When Pt4GeSi3 (R3m) is calculated with SevenNet-l3i5 (machine-learned potential) (remark: without LO-TO splitting), the highest phonon wavenumber at q = 0 (without LO–TO splitting) is 329 cm⁻¹.
When ordered Sn$_{0.25}$Si$_{0.75}$ (P$\bar{4}$m2, No. 115) (+3% biaxial strain in (001), no Poisson relaxation) is calculated with PET-OMat-S (machine-learned potential) (remark: without LO-TO splitting), the highest phonon wavenumber at q = 0 (without LO–TO splitting) is 410 cm⁻¹.
As measured, KNbO3 (orthorhombic perovskite, Amm2) has a highest zone-centre phonon of 602 cm⁻¹ (ceramic, 300 K, Raman scattering). We ran PBEsol+D3(BJ) on KNbO3 (P4mm) (remark: without LO-TO splitting) and found that its highest phonon wavenumber at q = 0 (without LO–TO splitting) is 578 cm⁻¹.
We ran MACE-MPA-0 (machine-learned potential) on BiLi$_6$NaO$_6$ (R$\bar{3}$m, No. 166) (remark: without LO-TO splitting) and found that its highest phonon wavenumber at q = 0 (without LO–TO splitting) is 584 cm⁻¹.
When Cs2HfBr3I3 (R3m) is calculated with SevenNet-l3i5 (machine-learned potential) (remark: without LO-TO splitting), the highest phonon wavenumber at q = 0 (without LO–TO splitting) is 190 cm⁻¹.
We ran PET-OMat-S (machine-learned potential) on NiAs-type CuSn (-1.5% [0001] uniaxial strain) (remark: without LO-TO splitting) and found that its highest phonon wavenumber at q = 0 (without LO–TO splitting) is 223 cm⁻¹.
When CuAu-ordered Ga$_{0.5}$Al$_{0.5}$N (P$\bar{4}$m2, No. 115) (biaxial ε$_∥$ = +1%, (001) plane) is calculated with DFT (PBE) (remark: without LO-TO splitting), the highest phonon wavenumber at q = 0 (without LO–TO splitting) is 658 cm⁻¹.
Experiment gives NbO4Y (M fergusonite (monoclinic), C2/c) at ambient pressure a highest zone-centre phonon of 832 cm⁻¹ (Raman-active modes only, Raman spectroscopy). We ran DFT (PBEsol) on NbO$_4$Y (Cmmm, No. 65) (under an applied pressure of 3 GPa) (remark: without LO-TO splitting) and found that its highest phonon wavenumber at q = 0 (without LO–TO splitting) is 801 cm⁻¹.
In experiments on As2GeZn (I-42d), the highest zone-centre phonon is 276 cm⁻¹ (room-temperature micro-Raman). When chalcopyrite As$_2$GeZn (I$\bar{4}$2d, No. 122) is calculated with DFT-LDA (remark: without LO-TO splitting), the highest phonon wavenumber at q = 0 (without LO–TO splitting) is 278 cm⁻¹.
We ran r2SCAN+D4 on Al$_3$BP$_4$ (P$\bar{4}$3m, No. 215) (remark: without LO-TO splitting) and found that its highest phonon wavenumber at q = 0 (without LO–TO splitting) is 578 cm⁻¹.
We ran DFT (PBEsol) on AlGa$_2$N$_3$ (P6$_3$mc, No. 186) (sheared by +3.38% between the [0001] and [11$\bar{2}$0] axes) (remark: without LO-TO splitting) and found that its highest phonon wavenumber at q = 0 (without LO–TO splitting) is 801 cm⁻¹.
When AlAsGaSb (P3m1, No. 156) (biaxial ε$_∥$ = -0.5%, (0001) plane) is calculated with DFT (PBE) (remark: without LO-TO splitting), the highest phonon wavenumber at q = 0 (without LO–TO splitting) is 345 cm⁻¹.